Calculated properties

| Crystal | Symmetry | Case | Theory | Remark | Result | measured |
|---|---|---|---|---|---|---|
| IrGe | Pnma | - | WC | - | N(E) within ~0.4 eV of E$_{F}$ 0.514 states/eV per atom | - |
| C$_{3}$Ge$_{3}$Si$_{8}$Sn$_{2}$ | Pm, monoclinic | at 4.5 GPa | DFT-HSE06 | - | N(E) within ~0.4 eV of E$_{F}$ 0.064 states/eV per atom | - |
| Mo7Co | Im-3m | - | r2SCAN+rVV10 | - | N(E) within ~0.2 eV of E$_{F}$ 0.676 states/eV per atom; spin polarisation near the Fermi level 22.47 %; largest on-site spin moment 1.828 Bohr magnetons | - |
| In$_{3}$MgSr$_{2}$ | Cm, monoclinic | - | DFT-r2SCAN | - | a-axis lattice constant 11.84 Å; lattice parameter b 5.046 Å; cell parameter along the c axis 8.193 Å; crystal density 5.004 g/cc; mean nearest-neighbor separation 3.123 Å; lattice parameter β (conventional cell) 132.5 deg | - |
| Ge$_{2}$Mg$_{2}$O$_{7}$Zn | P$\bar{4}$2$_{1}$m, tetragonal | - | MACE-MPA-0 (machine-learned potential) | without LO-TO splitting | maximum zone-center phonon frequency (no LO-TO splitting) 792 cm⁻¹ | - |
| RbSe$_{2}$Yb | R$\bar{3}$m, rhombohedral | -1% biaxial strain in the (0001) plane | DFT-HSE06 | doubtful: two programs disagree under PBEsol; 4f levels left out | computed E$_{gap}$ 2.8 eV | - |
| HgSe | R3m | - | Stillinger-Weber (force field) | - | cell volume per atom 28 Å³ per atom | HgSe (F-43m): volume 28.15 Å³/atom (diffraction) |
| AlCTi$_{2}$ | Cmmm, orthorhombic | - | DFT-r2SCAN | - | crystal density 3.965 g/cc; mean nearest-neighbor separation 2.070 Å; a-axis lattice constant 4.350 Å; lattice parameter b 8.848 Å; cell parameter along the c axis 2.932 Å; average distance from the Al site to its 2 nearest neighbors 2.175 Å | AlCTi2 (211 MAX phase, P63/mmc): density 4.1 g/cm³ |
| CrPd$_{9}$Ta$_{2}$ | P4/mmm, tetragonal | - | DFT-PBEsol | - | N(E) within ~0.4 eV of E$_{F}$ 0.555 states/eV per atom; spin polarisation near the Fermi level 49.51 %; largest on-site spin moment 3.474 Bohr magnetons | - |
| Ni$_{3}$Pd$_{2}$Rh | P4/mmm, tetragonal | - | MACE-MPA-0 (machine-learned potential) | - | VRH shear modulus G 80.04 GPa; Young's modulus E in the Hill approximation 210.1 GPa; single-crystal elastic constant C11 304.7 GPa; single-crystal elastic constant C12 103.3 GPa; single-crystal elastic constant C13 158.9 GPa; single-crystal elastic constant C33 231.4 GPa | - |
| Be$_{2}$PbSe$_{4}$Zn | Pm, monoclinic | - | GW (G0W0@r2SCAN) | - | computed E$_{gap}$ 1.3 eV | - |
| AlIrLa | P$\bar{6}$2m, hexagonal | - | DFT-PBEsol | - | cell volume per atom 20 Å³ per atom | - |
| BrC$_{6}$Cl$_{4}$NO | P2$_{1}$, monoclinic | - | r2SCAN+D3(BJ) | - | mean radius of the first coordination shell around the chlorine site 1.709 Å | - |
| Co$_{2}$MnPd | P4/nmm, tetragonal | - | MS1 | - | total magnetic moment per atom 1.5 μB per atom | - |
| Na2HgSiSe3Te | Cm | - | DFT-PBEsol | - | m$_{h}$* (harmonic average over directions) 0.809 m_0 | - |
| RbSc5Te4Se4 | Cm | +1.2% biaxial strain in the (001) plane | DFT-PBEsol | - | strain-induced change in total energy 1.635 meV per atom; half-trace of the in-plane stress tensor (compression negative) 0.822 GPa | - |
| C$_{20}$H$_{18}$ | C2, monoclinic | +1.2% biaxial strain in the (001) plane | r2SCAN+rVV10 | - | electron band mass 3.24 m_0 | - |
| BaCu$_{2}$Ga$_{2}$Y | P$\bar{3}$m1, trigonal | -2.4% uniaxial strain along [1-100] | DFT-r2SCAN | - | a-axis lattice constant 4.422 Å; cell parameter along the c axis 7.880 Å; crystal density 6.034 g/cc; mean nearest-neighbor separation 2.753 Å; d$_{min}$(Ba–first shell) 3.554 Å; maximum first-shell bond length around barium 3.940 Å | - |
| skutterudite As$_{12}$LaOs$_{4}$ | - | at 6 GPa | DFT-PBEsol | - | N(E) within ~0.4 eV of E$_{F}$ 0.522 states/eV per atom | - |
| O$_{8}$S$_{2}$ScTl | P$\bar{3}$m1, trigonal | - | DD-RSH-CAM | - | computed E$_{gap}$ 8.6 eV | - |
| MoNiW$_{2}$ | Fm$\bar{3}$m, cubic | - | EAM (force field) | - | polycrystalline longitudinal sound velocity 5.376 km/s; isotropic aggregate V$_{S}$ 2.795 km/s; θ$_{D}$ from elastic constants 377.8 K | - |
| PtAgF6 | R-3 | at 4 GPa | vdW-DF3-opt1 | - | cell volume per atom 12 Å³ per atom | - |
| ordered SnSe$_{0.75}$Te$_{0.25}$ | Cmmm, orthorhombic | +1.2% biaxial strain in the (010) plane | mBEEF | - | cell volume per atom 29 Å³ per atom | - |
| Mg$_{3}$S$_{2}$Sn$_{2}$Te$_{3}$ | R3m, rhombohedral | - | DFT-PBEsol | - | ΔE$_{f}$ -0.7 eV/atom | - |